Calculated properties

Co3Ni2Si10 (space group C2/m), +2% strain along [001], no Poisson relaxation
functional: PBEsol
calculated band gap: 0.00 eV

Sc2O3 (space group R3m), uniaxial strain ∥ [1-100]: +0.5%
functional: rigid-ion Morse (force field)
E_strain: 0.101 meV atom⁻¹
σ (uniaxial, tension positive): 0.511 GPa

WSe2, two-dimensional crystal
functional: PBE0@PBE
EA: 3.03 eV

BeCd2ZnSe4 (space group Pm), (100) biaxial strain, ε = -0.75%
functional: PBE0@PBE
calculated direct band gap: 2.498 eV

Ga6TeSe3S2, two-dimensional crystal
functional: PET-OMat-S+D3(BJ) (machine-learned potential)
in-plane ⟨Y2D⟩: 67.30 N/m

BaSr2Ti3O9 (space group P4/mmm)
functional: HSE03
calculated direct band gap: 3.186 eV

Hf4Nb (space group P-3m1), at 1 GPa
functional: PET-OMat-S (machine-learned potential)
average volume per atom: 21.6 Å^3/atom

Zr2NbRu3Si3 (space group Amm2), -3% uniaxial strain along [010]
functional: PET-OMAD-S (machine-learned potential)
E_strain: 10.36 meV atom⁻¹
σ (uniaxial, tension positive): -7.470 GPa

MnNbAs2 (space group P-3m1), (0001) biaxial strain, ε = +1%
functional: PBE
remark: doubtful: it relaxed to a cell whose proportions differ from the given one's by over 8%
magnetic moment: 0.88 Bohr magnetons per atom

Th2SbPTe2 (space group P-4m2)
functional: PBEsol+SOC
DOS within ~0.2 eV of EF: 0.369 states/eV per atom

Sn2CGe (space group P3m1)
functional: SevenNet-0 (machine-learned potential)
remark: doubtful: it relaxed to a cell whose proportions differ from the given one's by over 8%
average volume per atom: 21.5 Å^3/atom

YScAl2N4 (space group P2/m), (001) biaxial strain, ε = -1.5%
functional: LDA
longest center-to-vertex distance in the N coordination polyhedron: 2.268 angstrom
strain perpendicular to the (001) plane: 0.659 %

AuSn8Sb (space group C222), -0.8% biaxial strain in the (001) plane
functional: r2SCAN
lattice constant a: 6.466 angstrom
b lattice parameter: 12.43 angstrom
unit-cell edge length c: 6.816 angstrom
crystal density: 7.689 g/cc
avg. NN distance rNN: 2.931 angstrom
min. Au–1NN distance: 2.884 angstrom

RbBr (space group Fm-3m), at the lattice parameters of RbI
functional: PBE+SOC
calculated direct band gap: 3.688 eV
measured: unstrained RbBr (rocksalt, Fm-3m): band gap = 7.4 eV

KCuH3 (space group I4/mcm), uniaxial strain ∥ [110]: -2.4%
functional: HSE06
remark: doubtful: the step to a band edge, which was taken from another method's bands, may not hold here
calculated band gap: 0.00 eV

dhcp Al (space group P63/mmc), (0001) biaxial strain, ε = +1%
functional: PBE
average volume per atom: 16.8 Å^3/atom
measured: unstrained Al (Fm-3m): volume = 16.41 Å³/atom (diffraction)

Cd2SeTe (space group P3m1)
functional: revPBE
remark: doubtful: it includes the strain energy of another functional's geometry
enthalpy of formation: -0.52 eV per atom

Hf3NbO8 (space group P2/m)
functional: MACE-MPA-0 (machine-learned potential)
lowest Γ-point phonon frequency excluding acoustic modes (imaginary reported as negative): -41.91 cm-1

CoAg2Cu (space group P2/m)
functional: PBEsol
DOS within ~0.2 eV of EF: 0.915 states/eV per atom
⟨vF⟩: 2.966 10⁵ m/s
spin polarization ratio near the Fermi energy: -68.22 %
max. atomic spin moment ms: 1.682 Bohr magnetons

ZrSn2GeO8 (space group I-4)
functional: PBE
lattice constant a: 5.037 angstrom
unit-cell edge length c: 10.69 angstrom
crystal density: 6.483 g/cc
avg. NN distance rNN: 1.951 angstrom

HfNbO4 (space group P21212), on the lattice of HfTiO4
functional: r2SCAN
DOS within ~0.4 eV of EF: 0.488 states/eV per atom

Rb2K2Co3O6 (space group C2/m)
functional: r2SCAN
calculated gap between occupied and unoccupied bands at the sampled k-points (may overestimate the band gap, reported as 0 below 0.1 eV): 0.12 eV

GaAl2N3 (space group P3m1), (11-20) biaxial strain, ε = +2%
functional: PET-OMat-S (machine-learned potential)
average volume per atom: 11.4 Å^3/atom

HfZrGe2O8 (space group I-4m2)
functional: SevenNet-0 (machine-learned potential)
lowest Γ-point phonon frequency excluding acoustic modes (imaginary reported as negative): 110.2 cm-1

CdSiO3 (space group C2/m)
functional: PBE
average volume per atom: 12.6 Å^3/atom
measured: CdSiO3 (P21/c): volume = 12.62 Å³/atom (293 K, diffraction)

Ge3Si5 (space group Cm), (100) biaxial strain, ε = -1.5%
functional: Tersoff (force field)
average volume per atom: 21.7 Å^3/atom

Cd3Bi2S2Cl8 (space group C2/m)
functional: PBE+D3
remark: doubtful: it includes the strain energy of another functional's geometry
enthalpy of formation: -0.99 eV per atom

AgAlSSe (space group R3m), (0001) biaxial strain, ε = +1.5%
functional: r2SCAN+D3(BJ)
average volume per atom: 23.4 Å^3/atom

perovskite TlMnF3
functional: r2SCAN
remark: not the ground state
magnetic moment: 1.00 Bohr magnetons per atom

Cd2SSe (space group P3m1), +1.5% strain along [0001], no Poisson relaxation
functional: HSE06
calculated band gap: 1.73 eV

Pb2BiTaO6 (space group Pmm2)
functional: PBE
CBM effective mass: 0.55 m_0

TiTaAl2 (space group C2/m), uniaxial strain ∥ [010]: -1.5%
functional: LDA
DOS within ~0.4 eV of EF: 0.623 states/eV per atom